Computed values

rhombohedral Ta2SiS2 (space group R-3m, #166), (0001)-plane biaxial strain: -1.5%
functional: PBE+D3(BJ)
lattice constant a: 3.451 Å
lattice constant c: 26.00 Å
density: 8.437 g/cm³
mean distance to the nearest neighbour: 2.492 Å
shortest distance from Ta to its first shell of neighbours: 2.487 Å
longest distance from Ta to its first shell of neighbours: 2.499 Å

monoclinic TiSn2PtS8 (space group P2/m, #10), uniaxially strained by -1.5% along [100]
functional: LDA
density of states within about 0.4 eV of the Fermi level: 0.186 states/eV per atom

trigonal LaTiO3 (space group P3m1, #156)
functional: RPBE
magnetic moment: 0.20 μB/atom
experiment: LaTiO3 (phase not stated): saturation moment per atom 0.0014 μB (4.2 K, weak ferromagnet)

wurtzite AlN (space group P63mc, #186)
functional: GGA-PBE
remark: without LO-TO splitting
highest zone-center phonon: 710 cm-1
experiment: AlN (F-43m): highest zone-centre phonon 646 cm⁻¹ (film, infrared spectroscopic ellipsometry)

hexagonal Pd3Ni3GeSi2 (space group P-6, #174), under 16 GPa pressure
functional: r²SCAN
density of states within about 0.2 eV of the Fermi level: 0.220 states/eV per atom

hexagonal Nb4VN5 (space group P-6m2, #187), (0001)-plane biaxial strain: +2%
functional: LDA
volume: 10.4 Å³/atom

tetragonal Ga4Al2P3As3 (space group P-4m2, #115)
functional: LDA
hole mass (harmonic mean over directions): 0.187 m_e

Be2BiI (space group P3m1)
functional: PET-OMat-S+D3(BJ) (machine-learned potential)
lowest optical phonon at the zone centre (negative if imaginary): 36.94 cm⁻¹